DFT results

formula; space group; system; experiment; functional; remark; result
Mn-Co compound MnCo7; No. 225; under biaxial strain of +1% in the (001) plane; -; PBEsol; -; average in-plane normal stress (+ tensile, − compressive) 2.600 GPa
K2CoTe2; Ibam; spins ferromagnetic; -; PBEsol; -; heat of formation -0.51 eV atom⁻¹
C20H8I2Mn2O8S2; No. 2; -; -; HSE06; -; calculated direct gap E_g,dir 3.012 eV
Cs2InSb; P21/m; -0.5% uniaxial strain along [010]; -; PBEsol; doubtful: the gap is so narrow that the bands may be inverted; directional harmonic mean hole mass ⟨1/m_h*⟩⁻¹ 0.862 m_e
Cr-Mg-Al compound Cr3Mg4Al4; No. 8; at the lattice parameters of Cr3Al4In4; -; PBEsol+DMFT; -; "long-time d-shell moment in the paramagnet (maximum over sites) 3.883 μB; largest instantaneous d-electron local moment 4.031 μB"
CoB2SnO6; No. 148; -; saturation moment per atom = 0.213 μB (powder, in a saturating field, 1.8 K, saturation magnetization in fields up to 14 T); PBEsol; -; net magnetic moment μ 0.30 Bohr magnetons per atom
Mg6S5Te; No. 146; -; -; WC; -; cell volume per atom 24.6 Å3/atom
Lu3InO6 (lutetium indium oxide); No. 148; -; -; SevenNet-0 (machine-learned potential); -; cell volume per atom 13.9 Å3/atom
TiBi2FeO6 (titanium bismuth iron oxide); No. 146; -; -; MACE-MPA-0 (machine-learned potential); -; frequency of the lowest Γ-point optical mode (negative values denote imaginary frequencies) 82.47 cm^-1
Pb6GeSi5; No. 156; -; -; PET-MAD-S 1.6 (machine-learned potential); -; "polycrystalline shear modulus in the Voigt-Reuss-Hill approximation 17.59 GPa; Young's modulus (Voigt–Reuss–Hill average) 46.85 GPa; elastic stiffness coefficient c11 69.59 GPa; elastic stiffness coefficient c12 29.30 GPa; elastic stiffness coefficient c13 36.75 GPa; elastic stiffness coefficient c33 73.43 GPa"
YScAu2Si2 (yttrium scandium gold silicide); No. 156; -; -; PET-MAD-S 1.6 (machine-learned potential); -; B_0 103 GPa
Pd-Zn-Al compound Pd4Zn3Al; No. 139; -; -; MACE-MPA-0 (machine-learned potential); "doubtful: it relaxed to a cell whose proportions differ from the given one's by over 8%; without LO-TO splitting"; ω_max(Γ) 251 cm^-1